[DFT-LDA] YSc2O4 (space group Cmcm, orthorhombic), N replacing O (N_O) (next to 2 Sc and 2 Y), 1/24 substitution (remark: doubtful: it includes the strain energy of another functional's geometry): energy of substitution = 2.4 eV
[HSE06 hybrid DFT] VPd11 (space group Cmmm, orthorhombic), (010) surface, film thickness 17.4 Å (remark: doubtful: it includes the strain energy of another functional's geometry): surface energy per unit area = 1.5 J/m^2
[r2SCAN meta-GGA] TaVRuAl (space group F-43m, cubic), neutral Ta vacancy (Vac_Ta), relative to the pure elements, supercell of 32 atoms: formation energy E_f = 3.7 eV
[optPBE-vdW] C38-type MnAlGe: net magnetization = 0.6 μB/atom [expt.: net moment 0.567 μB/atom (extrapolated to 0 K, by magnetisation measurements, on a single crystal)]
[r²SCAN+SOC] TiMo3Te8 (space group Cm, monoclinic), I replacing Te (I_Te) (site 1 of 4), 1/16 substitution: density of states N(E) averaged over approximately E_F ± 0.4 eV = 0.350 states/eV per atom
[DFT-LDA] Rh2NiGa3 (space group P4/mmm, tetragonal), Al replacing Ga (Al_Ga) (14-fold site), 1/12 substitution: density of states N(E) averaged over approximately E_F ± 0.4 eV = 0.460 states/eV per atom
[r2SCAN meta-GGA] CsAc2F7 (space group Cmmm, orthorhombic), (100) surface, film thickness 15.5 Å: theoretical bandgap = 6.3 eV
[DFT-LDA] SrSbS2I (space group P21/m): hole conductivity effective mass (directional harmonic mean) = 0.749 m_e
[r2SCAN meta-GGA] SrLa3Pd4As4 (space group C2/m): shear sound speed (polycrystalline) = 2.252 km/s, θ_D from the mean sound velocity = 265.1 K
[r²SCAN+D3(BJ)-ATM] spinel ZnGa2O4 (space group Fd-3m), Hf substituting for Zn, 1 in 8 (remark: doubtful): energy of substitution = 0.1 eV
[SevenNet-0 (machine-learned potential)] Ag5Al7 (space group Pm, monoclinic), Au replacing Ag (Au_Ag) (site 4 of 5), 1/10 substitution: energy of substitution = -0.7 eV
[r2SCAN meta-GGA] ilmenite ZnSnO3, Sc replacing Sn (Sc_Sn), 25% Sc-doped: net spin magnetization integrated over the cell = 1 μ_B, maximum spin magnetic moment on a single atom = 0.113 μ_B
[GGA-PBEsol] half-Heusler TiIrAs (space group F-43m, cubic): bulk modulus = 187 GPa
[r2SCAN meta-GGA] Ca2Pd3Ag (space group R-3m, rhombohedral), neutral Pd vacancy (V_Pd), relative to the pure elements, supercell of 24 atoms: formation energy E_f = 1.9 eV
[PET-MAD-S 1.6 (machine-learned potential)] Ti3Si5Ge (space group C2, monoclinic): volume = 14 Å³ per atom
[MS1] YbMnSb2 (space group P4/nmm), neutral Mn-on-Sb antisite (4-fold site), 32-atom cell (remark: doubtful; 4f moments left out): net spin magnetization integrated over the cell = 2.651 μ_B, maximum spin magnetic moment on a single atom = 3.848 μ_B